We ran PET-OMat-S (machine-learned potential) on CuTaVO6 [P1] (remark: not the ground state) and found that its Voigt–Reuss–Hill shear modulus is 48.15 GPa, its isotropic Young's modulus in the Voigt–Reuss–Hill (VRH) scheme is 125.3 GPa, its maximum phonon frequency at Γ (simulation cell) is 852.7 cm-1, its isotropic Poisson ratio (VRH) is 0.301, its v<sub>L</sub> (polycrystal) is 5.317 km/s and its speed of sound (shear waves, polycrystal) is 2.835 km/s.
We ran PBEsol on tetragonal AuPtK<sub>5</sub>O<sub>2</sub> [P4/mmm] and found that its Voigt–Reuss–Hill shear modulus is 12.79 GPa, its isotropic Young's modulus in the Voigt–Reuss–Hill (VRH) scheme is 32.65 GPa, its elastic tensor component C<sub>11</sub> is 49.21 GPa and its elastic tensor component C<sub>12</sub> is 5.92 GPa.
When AgBS2 [R3c] is calculated with PET-OMat-S (machine-learned potential) (remark: doubtful: it relaxed to a cell whose proportions differ from the given one's by over 8%), the Voigt–Reuss–Hill shear modulus is 8.70 GPa, the isotropic Young's modulus in the Voigt–Reuss–Hill (VRH) scheme is 23.67 GPa, the elastic tensor component C<sub>11</sub> is 55.28 GPa, the elastic tensor component C<sub>12</sub> is 24.15 GPa, the elastic tensor component C<sub>13</sub> is 20.73 GPa and the elastic tensor component C<sub>33</sub> is 28.29 GPa.
When orthorhombic Cu<sub>3</sub>Pt<sub>6</sub>WMo<sub>2</sub> [Cmmm] is calculated with PET-OMat-S (machine-learned potential), the Voigt–Reuss–Hill shear modulus is 93.17 GPa, the isotropic Young's modulus in the Voigt–Reuss–Hill (VRH) scheme is 243.2 GPa, the maximum phonon frequency at Γ (simulation cell) is 215.1 cm-1, the enthalpy of mixing ΔH<sub>mix</sub> from the P4/mmm end members WPt<sub>2</sub>Cu and MoPt<sub>2</sub>Cu is -2.007 meV per atom, the isotropic Poisson ratio (VRH) is 0.305 and the v<sub>L</sub> (polycrystal) is 4.498 km/s.
When Nb3MoAs6 [Cm] is calculated with PET-OMAD-S (machine-learned potential), the Voigt–Reuss–Hill shear modulus is 62.49 GPa, the isotropic Young's modulus in the Voigt–Reuss–Hill (VRH) scheme is 155.4 GPa, the maximum phonon frequency at Γ (simulation cell) is 308.8 cm-1, the enthalpy of mixing ΔH<sub>mix</sub> from the C2/m end members Mo<sub>2</sub>As<sub>3</sub> and Nb<sub>2</sub>As<sub>3</sub> is -5.023 meV per atom, the isotropic Poisson ratio (VRH) is 0.243 and the v<sub>L</sub> (polycrystal) is 4.938 km/s.
We ran SevenNet-0 (machine-learned potential) on monoclinic Y<sub>2</sub>SrF<sub>8</sub> [C2] and found that its Voigt–Reuss–Hill shear modulus is 33.35 GPa, its isotropic Young's modulus in the Voigt–Reuss–Hill (VRH) scheme is 88.27 GPa, its isotropic Poisson ratio (VRH) is 0.323, its v<sub>L</sub> (polycrystal) is 5.216 km/s, its speed of sound (shear waves, polycrystal) is 2.665 km/s and its θ<sub>D</sub> from elastic constants is 374.1 K.
We ran MACE-MPA-0 (machine-learned potential) on HfAg7Au [Imm2] and found that its Voigt–Reuss–Hill shear modulus is 26.58 GPa, its isotropic Young's modulus in the Voigt–Reuss–Hill (VRH) scheme is 72.69 GPa, its maximum phonon frequency at Γ (simulation cell) is 139.7 cm-1, its enthalpy of mixing ΔH<sub>mix</sub> from the I4/mmm end members HfAu<sub>8</sub> and HfAg<sub>8</sub> is -15.52 meV per atom, its isotropic Poisson ratio (VRH) is 0.368 and its v<sub>L</sub> (polycrystal) is 3.334 km/s.
We ran HSE06 on rhombohedral IrSc<sub>6</sub>O<sub>12</sub> [R-3] and found that its Voigt–Reuss–Hill shear modulus is 78.32 GPa, its isotropic Young's modulus in the Voigt–Reuss–Hill (VRH) scheme is 205.0 GPa, its elastic tensor component C<sub>11</sub> is 266.8 GPa, its elastic tensor component C<sub>12</sub> is 139.6 GPa, its elastic tensor component C<sub>13</sub> is 120.7 GPa and its elastic tensor component C<sub>33</sub> is 311.2 GPa.
We ran MACE-MPA-0 (machine-learned potential) on orthorhombic PdPt<sub>3</sub>V<sub>2</sub> [Cmmm] and found that its Voigt–Reuss–Hill shear modulus is 106.2 GPa, its isotropic Young's modulus in the Voigt–Reuss–Hill (VRH) scheme is 275.3 GPa, its isotropic Poisson ratio (VRH) is 0.296, its v<sub>L</sub> (polycrystal) is 4.952 km/s, its speed of sound (shear waves, polycrystal) is 2.668 km/s and its θ<sub>D</sub> from elastic constants is 361.9 K.
When monoclinic Zn<sub>4</sub>Au<sub>4</sub>Sr<sub>5</sub>BaAs<sub>8</sub> [C2/m] is calculated with PET-MAD-S 1.6+D3(BJ) (machine-learned potential), the Voigt–Reuss–Hill shear modulus is 32.03 GPa, the isotropic Young's modulus in the Voigt–Reuss–Hill (VRH) scheme is 81.47 GPa, the maximum phonon frequency at Γ (simulation cell) is 214.6 cm-1, the enthalpy of mixing ΔH<sub>mix</sub> from the P-3m1 end members Ba<sub>3</sub>Au<sub>2</sub>Zn<sub>2</sub>As<sub>4</sub> and Sr<sub>3</sub>Au<sub>2</sub>Zn<sub>2</sub>As<sub>4</sub> is 3.846 meV per atom, the isotropic Poisson ratio (VRH) is 0.272 and the v<sub>L</sub> (polycrystal) is 3.811 km/s.
We ran rigid-ion Morse (force field) on post-perovskite calcium stannate and found that its Voigt–Reuss–Hill shear modulus is 78.45 GPa, its isotropic Young's modulus in the Voigt–Reuss–Hill (VRH) scheme is 200.6 GPa, its isotropic Poisson ratio (VRH) is 0.278, its v<sub>L</sub> (polycrystal) is 6.725 km/s, its speed of sound (shear waves, polycrystal) is 3.727 km/s and its θ<sub>D</sub> from elastic constants is 537.5 K. In the lab, CaSnO3 (Pnma) shows a shear modulus of 89.3 GPa (powder, ultrasonic interferometry). In the lab, CaSnO3 (orthorhombic, Pnma) shows a longitudinal speed of sound of 6.97 km/s (polycrystal). In the lab, CaSnO3 (perovskite structure, Pnma) shows a transverse speed of sound of 3.87 km/s (polycrystal).
We ran SevenNet-l3i5+D3(BJ) (machine-learned potential) on monoclinic Pt<sub>2</sub>HfS<sub>2</sub>Se<sub>4</sub> [C2/m] and found that its Voigt–Reuss–Hill shear modulus is 20.33 GPa, its isotropic Young's modulus in the Voigt–Reuss–Hill (VRH) scheme is 53.77 GPa and its isotropic Poisson ratio (VRH) is 0.322.
We ran MACE-MPA-0 (machine-learned potential) on hexagonal Ga<sub>2</sub>Al<sub>2</sub>BaO<sub>7</sub> [P6<sub>3</sub>/m] and found that its Voigt–Reuss–Hill shear modulus is 67.02 GPa, its isotropic Young's modulus in the Voigt–Reuss–Hill (VRH) scheme is 173.2 GPa, its elastic tensor component C<sub>11</sub> is 219.4 GPa, its elastic tensor component C<sub>12</sub> is 110.0 GPa, its elastic tensor component C<sub>13</sub> is 77.31 GPa and its elastic tensor component C<sub>33</sub> is 287.1 GPa.
We ran PET-MAD-S 1.6 (machine-learned potential) on Ba6Mg6As5PH6 [P31m] and found that its Voigt–Reuss–Hill shear modulus is 26.15 GPa, its isotropic Young's modulus in the Voigt–Reuss–Hill (VRH) scheme is 64.10 GPa, its maximum phonon frequency at Γ (simulation cell) is 1156 cm-1, its enthalpy of mixing ΔH<sub>mix</sub> from the P3m1 end members BaMgAsH and BaMgPH is 0.200 meV per atom, its isotropic Poisson ratio (VRH) is 0.226 and its v<sub>L</sub> (polycrystal) is 4.161 km/s.
We ran vdW-DF-cx on orthorhombic MgCa<sub>3</sub>S<sub>2</sub>O<sub>2</sub> [Cmmm] and found that its Voigt–Reuss–Hill shear modulus is 53.30 GPa, its isotropic Young's modulus in the Voigt–Reuss–Hill (VRH) scheme is 128.6 GPa, its isotropic Poisson ratio (VRH) is 0.207, its v<sub>L</sub> (polycrystal) is 7.173 km/s, its speed of sound (shear waves, polycrystal) is 4.361 km/s and its θ<sub>D</sub> from elastic constants is 549.1 K.
We ran PBEsol on orthorhombic ZnPb<sub>3</sub>SSe<sub>3</sub> [Amm2] and found that its Voigt–Reuss–Hill shear modulus is 17.57 GPa, its isotropic Young's modulus in the Voigt–Reuss–Hill (VRH) scheme is 46.17 GPa, its maximum phonon frequency at Γ (simulation cell) is 234.1 cm-1, its isotropic Poisson ratio (VRH) is 0.314, its v<sub>L</sub> (polycrystal) is 2.956 km/s and its speed of sound (shear waves, polycrystal) is 1.539 km/s.
We ran PBEsol on trigonal CoSrAsO<sub>6</sub> [P312] and found that its Voigt–Reuss–Hill shear modulus is 52.22 GPa, its isotropic Young's modulus in the Voigt–Reuss–Hill (VRH) scheme is 136.2 GPa, its elastic tensor component C<sub>11</sub> is 242.2 GPa, its elastic tensor component C<sub>12</sub> is 109.4 GPa, its elastic tensor component C<sub>13</sub> is 63.85 GPa and its elastic tensor component C<sub>33</sub> is 141.0 GPa.
When HfZrTiS3Se3 [R3] is calculated with PET-OMat-S+D3(BJ) (machine-learned potential), the Voigt–Reuss–Hill shear modulus is 27.67 GPa, the isotropic Young's modulus in the Voigt–Reuss–Hill (VRH) scheme is 67.70 GPa, the elastic tensor component C<sub>11</sub> is 120.9 GPa, the elastic tensor component C<sub>12</sub> is 28.12 GPa, the elastic tensor component C<sub>13</sub> is 13.67 GPa and the elastic tensor component C<sub>33</sub> is 50.78 GPa.
When MgRuCoGe [F-43m] is calculated with SevenNet-l3i5 (machine-learned potential), the Voigt–Reuss–Hill shear modulus is 41.66 GPa, the isotropic Young's modulus in the Voigt–Reuss–Hill (VRH) scheme is 116.1 GPa, the elastic tensor component C<sub>11</sub> is 229.8 GPa, the elastic tensor component C<sub>12</sub> is 157.5 GPa, the elastic tensor component C<sub>44</sub> is 45.83 GPa and the isotropic Poisson ratio (VRH) is 0.393.
When tetragonal GaAuMg<sub>2</sub>Sr [I4mm] is calculated with PET-OMAD-S (machine-learned potential), the Voigt–Reuss–Hill shear modulus is 16.03 GPa, the isotropic Young's modulus in the Voigt–Reuss–Hill (VRH) scheme is 43.09 GPa, the elastic tensor component C<sub>11</sub> is 54.71 GPa, the elastic tensor component C<sub>12</sub> is 38.13 GPa, the elastic tensor component C<sub>13</sub> is 41.61 GPa and the elastic tensor component C<sub>33</sub> is 65.83 GPa.
We ran r2SCAN on FrCs3H4O4 [P1] and found that its Voigt–Reuss–Hill shear modulus is 10.66 GPa, its isotropic Young's modulus in the Voigt–Reuss–Hill (VRH) scheme is 27.37 GPa, its enthalpy of mixing ΔH<sub>mix</sub> from the Cmc21 end members FrHO and CsHO is 1.025 meV per atom, its isotropic Poisson ratio (VRH) is 0.284, its v<sub>L</sub> (polycrystal) is 2.647 km/s and its speed of sound (shear waves, polycrystal) is 1.454 km/s.
When CuAg3Ge2S6 [P1] is calculated with PET-OMAD-S (machine-learned potential), the Voigt–Reuss–Hill shear modulus is 17.29 GPa, the isotropic Young's modulus in the Voigt–Reuss–Hill (VRH) scheme is 47.67 GPa, the maximum phonon frequency at Γ (simulation cell) is 403.3 cm-1, the enthalpy of mixing ΔH<sub>mix</sub> from the Cc end members Cu<sub>2</sub>GeS<sub>3</sub> and Ag<sub>2</sub>GeS<sub>3</sub> is 4.726 meV per atom, the isotropic Poisson ratio (VRH) is 0.378 and the v<sub>L</sub> (polycrystal) is 4.251 km/s.
When tetragonal TiZrGe<sub>2</sub>Te<sub>2</sub> [P4mm] is calculated with PET-MAD-S 1.6 (machine-learned potential), the Voigt–Reuss–Hill shear modulus is 47.30 GPa, the isotropic Young's modulus in the Voigt–Reuss–Hill (VRH) scheme is 116.8 GPa, the elastic tensor component C<sub>11</sub> is 148.9 GPa, the elastic tensor component C<sub>12</sub> is 45.80 GPa, the elastic tensor component C<sub>13</sub> is 59.33 GPa and the elastic tensor component C<sub>33</sub> is 72.21 GPa.
We ran r2SCAN on monoclinic Pb<sub>2</sub>AgYS<sub>4</sub> [P2/m] and found that its Voigt–Reuss–Hill shear modulus is 27.43 GPa, its isotropic Young's modulus in the Voigt–Reuss–Hill (VRH) scheme is 72.29 GPa, its isotropic Poisson ratio (VRH) is 0.318, its v<sub>L</sub> (polycrystal) is 4.002 km/s, its speed of sound (shear waves, polycrystal) is 2.069 km/s and its θ<sub>D</sub> from elastic constants is 239.2 K.
We ran MACE-MPA-0 (machine-learned potential) on hexagonal AgLa<sub>2</sub>Si<sub>3</sub> [P-6m2] and found that its Voigt–Reuss–Hill shear modulus is 40.49 GPa, its isotropic Young's modulus in the Voigt–Reuss–Hill (VRH) scheme is 102.9 GPa, its elastic tensor component C<sub>11</sub> is 135.8 GPa, its elastic tensor component C<sub>12</sub> is 64.01 GPa, its elastic tensor component C<sub>13</sub> is 41.41 GPa and its elastic tensor component C<sub>33</sub> is 113.9 GPa.
When InAlS2Se [Cmc21] is calculated with PET-OMAD-S+D3(BJ) (machine-learned potential), the Voigt–Reuss–Hill shear modulus is 20.65 GPa, the isotropic Young's modulus in the Voigt–Reuss–Hill (VRH) scheme is 51.89 GPa and the isotropic Poisson ratio (VRH) is 0.257.
When trigonal ZnCaO<sub>2</sub> [P3<sub>1</sub>21] is calculated with PBEsol, the Voigt–Reuss–Hill shear modulus is 17.05 GPa, the isotropic Young's modulus in the Voigt–Reuss–Hill (VRH) scheme is 48.65 GPa, the elastic tensor component C<sub>11</sub> is 147.8 GPa, the elastic tensor component C<sub>12</sub> is 129.1 GPa and the elastic tensor component C<sub>13</sub> is 76.62 GPa.
When monoclinic Cu<sub>2</sub>Ir<sub>4</sub>Zr<sub>3</sub>Hf<sub>3</sub> [C2/m] is calculated with SevenNet-0 (machine-learned potential) (remark: doubtful: it relaxed to a cell whose proportions differ from the given one's by over 8%), the Voigt–Reuss–Hill shear modulus is 21.43 GPa, the isotropic Young's modulus in the Voigt–Reuss–Hill (VRH) scheme is 61.44 GPa, the maximum phonon frequency at Γ (simulation cell) is 179.0 cm-1, the isotropic Poisson ratio (VRH) is 0.433, the v<sub>L</sub> (polycrystal) is 3.711 km/s and the speed of sound (shear waves, polycrystal) is 1.272 km/s.
When Al3GaAs4 [P-43m] is calculated with LDA, the Voigt–Reuss–Hill shear modulus is 43.51 GPa, the isotropic Young's modulus in the Voigt–Reuss–Hill (VRH) scheme is 109.2 GPa, the elastic tensor component C<sub>11</sub> is 114.1 GPa, the elastic tensor component C<sub>12</sub> is 54.32 GPa, the elastic tensor component C<sub>44</sub> is 55.98 GPa and the isotropic Poisson ratio (VRH) is 0.255.
When TaNb2CrN2 [P4/nmm] is calculated with MACE-MPA-0 (machine-learned potential), the Voigt–Reuss–Hill shear modulus is 103.3 GPa, the isotropic Young's modulus in the Voigt–Reuss–Hill (VRH) scheme is 277.0 GPa, the elastic tensor component C<sub>11</sub> is 404.2 GPa, the elastic tensor component C<sub>12</sub> is 253.5 GPa, the elastic tensor component C<sub>13</sub> is 204.6 GPa and the elastic tensor component C<sub>33</sub> is 476.6 GPa.
We ran PET-OMAD-S (machine-learned potential) on tetragonal HgZnCdMgS<sub>4</sub> [I-4] and found that its Voigt–Reuss–Hill shear modulus is 20.16 GPa, its isotropic Young's modulus in the Voigt–Reuss–Hill (VRH) scheme is 54.56 GPa, its maximum phonon frequency at Γ (simulation cell) is 350.3 cm-1, its enthalpy of mixing ΔH<sub>mix</sub> from the I-42m end members MgCdHg<sub>2</sub>S<sub>4</sub> and MgCdZn<sub>2</sub>S<sub>4</sub> is -2.819 meV per atom, its isotropic Poisson ratio (VRH) is 0.353 and its v<sub>L</sub> (polycrystal) is 4.287 km/s.
When Cd4HgSeTe4 [I-4] is calculated with PET-OMat-S+D3(BJ) (machine-learned potential), the Voigt–Reuss–Hill shear modulus is 12.49 GPa, the isotropic Young's modulus in the Voigt–Reuss–Hill (VRH) scheme is 34.02 GPa, the elastic tensor component C<sub>11</sub> is 54.56 GPa, the elastic tensor component C<sub>12</sub> is 32.46 GPa, the elastic tensor component C<sub>13</sub> is 36.58 GPa and the elastic tensor component C<sub>33</sub> is 50.27 GPa.